Simulation summary

Compound, Space group, Method, Shear modulus G [GPa], Elastic modulus (E) [GPa], experimental value
FeGdNi2, "Cm, No. 8", r2SCAN, 55, 142, -
Ir3Ti4, "I4/mmm, No. 139", r2SCAN, 85, 225, -
YAu, Cmcm, r2SCAN, 16, 47, -
Ca4O5V, "I4/m, No. 87", r2SCAN+U, 86, 209, -
IrRh2, "R-3m, No. 166", PBEsol, 159, 410, -
Cs3GaO3, "P2_1/c, No. 14", r2SCAN, 12, 31, -
Sb4Sc5Se, "I4/m, No. 87", r2SCAN, 45, 112, -
Be4HgTe4, "R3m, No. 160", r2SCAN, 14, 38, -
Al6ScZr, "Fm-3m, No. 225", r2SCAN, 76, 182, -
RuSe, P63/mmc, r2SCAN, 70, 186, -
Ga3HfIr2Os2, "R3m, No. 160", PBEsol, 100, 266, -
AsCd, "Pbca, No. 61", r2SCAN, 26, 69, -
PtSnO4, I41md, r2SCAN, 87, 231, -
CuNiSi2Th, "I-4m2, No. 119", PBEsol, 83, 211, -
GeIr, "Pnma, No. 62", r2SCAN, 70, 186, -
CoGa4Ru3, "Im-3m, No. 229", r2SCAN, 101, 259, -
Ni2TaAl, Fm-3m, r2SCAN+rVV10, 68, 186, -
O7P2V2, "P2_1/c, No. 14", r2SCAN+U, 69, 176, -
F17K3Pb5Th, "P1, No. 1", r2SCAN, 18, 47, -
AlBiMoO6, "Pna2_1, No. 33", r2SCAN+U, 89, 218, -
BiCuO2, "C2/c, No. 15", r2SCAN+U, 13, 34, -
B2C4Ca, "Ama2, No. 40", r2SCAN, 95.5, 235, -
wurtzite-kesterite Ag2S4SnZn, -, r2SCAN+rVV10, 16, 45, -
SrMgZnP2, P3m1, r2SCAN+rVV10, 47, 113, -
Ge4STe3, "R-3m, No. 166", r2SCAN+rVV10, 19, 47, -
Mn3Sn2S2, R-3m, r2SCAN, 32, 78, -
B2C2Y, "P4/mbm, No. 127", r2SCAN, 131, 317, "shear modulus 87 GPa (polycrystal), Young's modulus 207 GPa (polycrystal)"
Ni4P12Sr, "Im-3, No. 204", r2SCAN, 89, 215, -
Ni2SbAs, P-6m2, r2SCAN+rVV10, 52, 139, -
BiAuO2, P21/m, r2SCAN, 21, 57, -
HfN3Sc3, "I-43m, No. 217", r2SCAN, 118, 286, -
AgMg2S4Sc, "P2/m, No. 10", r2SCAN, 41, 106, -